Computed values

D019 Mg3Y (P63/mmc), neutral Mg vacancy, 24-atom cell; HSEsol; near-Fermi-level density of states (DOS, window half-width ≈ 0.4 eV): 0.653 states/eV per atom
Ti₅Al₂CN₂ (#166); optPBE-vdW; near-Fermi-level density of states (DOS, window half-width ≈ 0.4 eV): 0.456 states/eV per atom
La₃Ga₃Ge (#44), neutral vacancy on the Ge sublattice, 35-atom simulation cell; r2SCAN meta-GGA; near-Fermi-level density of states (DOS, window half-width ≈ 0.4 eV): 0.740 states/eV per atom
BaPt2Al2 (P4/nmm), (100) surface, 8.9 Å film; MACE-MPA-0 (machine-learned potential); surface formation energy: 0.75 J m-2
WTi₂VC₄ (#12); r2SCAN meta-GGA; unit-cell parameter a: 10.10 Å; lattice constant b: 3.027 Å; cell length c: 5.234 Å; ρ_calc: 7.976 g/cm3; mean nearest-neighbour distance: 2.123 Å; β (conventional cell): 99.98 deg
CaLaPd₄Ge₂ (#187), (112̄0) face, 8.7 Å thin film; HSE06 hybrid DFT; near-Fermi-level density of states (DOS, window half-width ≈ 0.2 eV): 0.552 states/eV per atom
Tl₂ReCl₆ (#225), (111) face, 5.6 Å thin film; HSE06 hybrid DFT (remark: not the ground state); mean nearest-neighbour distance: 2.554 Å; vertical distance between the film's topmost and bottommost nuclei: 2.706 Å; smallest interatomic separation: 2.360 Å
ScZrRuFe (#216), (110) face, 8.9 Å thin film; HSE03 (remark: doubtful: it includes the strain energy of another functional's geometry); surface formation energy: 1.37 J m-2
Cs₃RbGd₄Se₈ (#166); r2SCAN meta-GGA; elastic stiffness constant C33: 70.27 GPa; elastic stiffness constant C44: 22.36 GPa; maximum zone-centre vibrational frequency of the computational cell: 168.3 cm-1; largest on-site spin moment: 7.026 μ_B; RbGdSe₂–CsGdSe₂ mixing energy (R3̄m endmembers as reference): 4.292 meV atom⁻¹; νH: 0.250
Ba₂BiTaO₆ (#148); r2SCAN meta-GGA; unit-cell parameter a: 6.094 Å; cell length c: 14.72 Å
InGa₅Se₂S₄ (#8), free-standing 2D crystal, 1L; MACE-MPA-0 (machine-learned potential) (remark: doubtful: it includes the strain energy of another functional's geometry); E_f: -0.59 eV atom⁻¹
SrIr₂Zn (#166); r2SCAN meta-GGA; near-Fermi-level density of states (DOS, window half-width ≈ 0.4 eV): 0.655 states/eV per atom
SrHOBr (#12), (010) face, 8.5 Å thin film; HISS; theoretical bandgap: 6.03 eV
CuIn₄MnSe₈ (#160), neutral vacancy on the In sublattice (6-fold site), 28-atom simulation cell; DFT-LDA; near-Fermi-level density of states (DOS, window half-width ≈ 0.4 eV): 0.430 states/eV per atom; spin polarisation near the Fermi level: 16.78 %; total magnetic moment per cell: 5.586 μ_B; largest on-site spin moment: 3.190 μ_B
SiSTe (P21/c); rev-vdW-DF2; E_f: -0.35 eV atom⁻¹
Ti3Se (Pm-3n); r2SCAN meta-GGA; B0: 121 GPa
CaZn₃Ge₂ (#12); r2SCAN meta-GGA; volume: 18.6 Å^3/atom
Ga5AlSb6 (Pm), neutral Ga-on-Sb antisite (site 2 of 6), 24-atom cell, from the pure elements; r2SCAN+SOC (remark: doubtful: it includes the strain energy of another functional's geometry); energy of formation: 1.40 eV
Ba2Au (I4/mcm), (100) surface, 11.8 Å film; r2SCAN+rVV10; work function: 2.35 eV
MgZn₂O₃ (#38), Fe substituting for Zn (site 3 of 4), substitution level 1/8; DSH; total magnetic moment per cell: 4 μ_B; largest on-site spin moment: 3.723 μ_B
TiRh2 (Cmmm); DFT (PBEsol); volume: 14.0 Å^3/atom
In₅Al₃As₄Sb₄ (#160), neutral vacancy on the In sublattice (site 1 of 5), pure-element reservoirs, 64-atom supercell; HSE06 hybrid DFT (remark: doubtful: it includes the strain energy of another functional's geometry); energy of formation: 4.14 eV
CdHg₂Zn₂Te₅ (#5), (100) face, 10.0 Å thin film; HSE06 hybrid DFT; theoretical minimum direct band gap: 2.081 eV
Na₂GeS₃ (#14), Ga substituting for Ge, x_Ga = 25%; TASK; total magnetic moment per cell: 0.940 μ_B; largest on-site spin moment: 0.241 μ_B
K2MnH6 (Fm-3m); r2SCAN meta-GGA; volume: 14.7 Å^3/atom
rhombohedral BFO, Cr substituting for Fe, substitution level 1/6; r2SCAN meta-GGA; unit-cell parameter a: 5.566 Å; cell length c: 13.82 Å; average bond length at the dopant site (6 nearest neighbors): 1.995 Å; relative change in mean atomic volume: -0.734 %
Ti₃Zn₂Ga (#12), Al substituting for Ga, substitution level 1/6; BEEF-vdW; near-Fermi-level density of states (DOS, window half-width ≈ 0.4 eV): 0.920 states/eV per atom
Ti₄MoIr₃ (#139), (100) face, 8.8 Å thin film; r2SCAN+SOC; work function: 4.60 eV
neptunium antimonide (#225); PET-OMat-S (machine-learned potential); volume: 30.6 Å^3/atom [expt.: volume = 30.58 Å³/atom (diffraction)]
Ba₃Zr₂TaO₉ (#164), neutral vacancy on the O sublattice (next to 2 Zr), pure-element reservoirs, 30-atom supercell; HSE06 hybrid DFT (remark: doubtful: it includes the strain energy of another functional's geometry); energy of formation: 6.75 eV
MgIrGe (#189), Al substituting for Ge (next to 3 Ir and 6 Mg), substitution level 1/9; DFT (PBEsol); near-Fermi-level density of states (DOS, window half-width ≈ 0.4 eV): 0.337 states/eV per atom
Ag₄Au₅Cu (#10); EAM (force field); Debye temperature from elastic wave velocities: 203.4 K